First-principles data

ordered ZnSn₀.₅Ge₀.₅O₃ (R3, #146)
functional: SevenNet-l3i5+D3(BJ) (machine-learned potential)
lowest zone-center optical phonon frequency (negative if imaginary): 112.8 cm-1

HfSiTe (P4/nmm)
functional: PBE+D3(BJ)
average volume per atom: 20.7 A^3/atom
experiment: volume = 21.84 Å³/atom (diffraction)

ordered LiNb₀.₅Ta₀.₅O₃ (R3, #146)
functional: PBE
average volume per atom: 11.5 A^3/atom

Pd3As2Se2 (C2/m)
functional: optB88-vdW
remark: doubtful: it includes the strain energy of another functional's geometry
heat of formation: -0.18 eV per atom

BiCaPZn₂ (Pmmm, #47)
functional: PET-MAD-S 1.6 (machine-learned potential)
lowest zone-center optical phonon frequency (negative if imaginary): 45.44 cm-1

ordered Ge₀.₆₂₅Si₀.₃₇₅ (Pmm2, #25), +0.75% uniaxial strain along [100]
functional: r²SCAN
longest Ge bond length in the first coordination shell: 2.451 Å
average transverse strain: -0.146 %

CuInO₂ (P4mm, #99), at 4 GPa
functional: PBE
a: 3.950 Å
unit-cell edge length c: 3.083 Å
ρ: 7.260 g/cm3
mean nearest-neighbor separation: 2.069 Å
smallest first-neighbour distance of oxygen: 1.982 Å
volume change: -8.523 %

β′-AgZn, +2% uniaxial strain along [111]
functional: PET-OMat-S (machine-learned potential)
average volume per atom: 16.3 A^3/atom
experiment: unstrained AgZn (Pm-3m): volume = 15.72 Å³/atom (diffraction)

LaPb₃ (Pm-3m, #221)
functional: PBE
remark: doubtful
mean Fermi velocity ⟨v_F⟩: 5.144 10⁵ m/s

L12 Pt₃Zn (Pm-3m, #221), +2% uniaxial strain along [001]
functional: MACE-MPA-0 (machine-learned potential)
average volume per atom: 15.2 A^3/atom
experiment: unstrained Pt3Zn (Pm-3m): volume = 14.75 Å³/atom (diffraction)

FeO₄V-II, +2.25% shear strain between [001] and [010]
functional: r²SCAN
remark: not the ground state
magnetization M: 0.83 μ_B/atom

O₆Si₂Ti (C2, #5), +1.5% biaxial strain in the (001) plane
functional: PBE
remark: without LO-TO splitting
maximum zone-center phonon frequency (no LO-TO splitting): 1092 cm-1

CdZn2In2O6 (R3m), -0.8% biaxial strain in the (11-20) plane
functional: PBE
m_e*: 0.13 m_0

ordered Ga₁.₅Al₀.₅O₃ (Cm, #8), -2.4% biaxial strain in the (100) plane
functional: PBE
a: 12.68 Å
lattice constant b: 2.983 Å
unit-cell edge length c: 5.687 Å
ρ: 5.251 g/cm3
mean nearest-neighbor separation: 1.840 Å
smallest first-neighbour distance of gallium: 1.832 Å

MgZn₁₃ (Fm-3c, #226)
functional: SevenNet-l3i5 (machine-learned potential)
Voigt–Reuss–Hill shear modulus: 11.87 GPa
Young's modulus (Voigt–Reuss–Hill average): 33.66 GPa
elastic modulus C11: 92.87 GPa
elastic modulus C12: 55.28 GPa
elastic modulus C44: 8.66 GPa
Poisson's ratio ν_H in the Hill approximation: 0.417

skutterudite Co₄NaSb₁₂
functional: PET-OMat-S (machine-learned potential)
heat of formation: -0.19 eV per atom

As₆CsNi₂O₁₈ (Cm, #8)
functional: r²SCAN
maximum local spin moment: 1.920 Bohr magnetons

Ge₄Ru₃Si (P3m1, #156)
functional: optB88-vdW
density of states N(E) averaged over approximately E_F ± 0.2 eV: 0.729 states/eV per atom

ordered Ba₀.₅Sr₀.₅TiO₃ (P4mm, #99), +1.2% uniaxial strain along [100]
functional: PBE0
calculated E_g (direct): 4.479 eV
experiment: Ba0.5Sr0.5TiO3 (alloy, Pm-3m): smallest direct gap = 3.96 eV (film, optical transmittance)

rock-salt BaTe, +2.4% uniaxial strain along [001], other dimensions held
functional: PBE
lowest zone-center optical phonon frequency (negative if imaginary): 71.10 cm-1
direction-averaged optical dielectric constant: 5.894
static refractive index n(0) averaged over directions: 2.428
experiment: unstrained BaTe (Fm-3m): refractive index = 2.52 (at 535 nm); unstrained BaTe (rock-salt, Fm-3m): electronic permittivity = 5.3

ordered HgS₀.₅Se₀.₅ (P3m1, #156), +1% uniaxial strain along [0001]
functional: r²SCAN
calculated band gap: 0.00 eV

PbS₄SiZn (R3m, #160), at 4.5 GPa
functional: PBE+D3(BJ)
volume change: -10.29 %

ordered GeS₀.₂₅Se₁.₇₅ (C2, #5), +1% biaxial strain in the (010) plane
functional: r²SCAN
hole effective mass m_h* harmonically averaged over directions: 0.544 m_0
strain energy per atom: 0.917 meV atom⁻¹
average in-plane stress (tensile positive): 0.521 GPa

L12 Ni₃Si, on the lattice of Ni3Ge
functional: PBE
remark: doubtful
density of states N(E) averaged over approximately E_F ± 0.2 eV: 0.512 states/eV per atom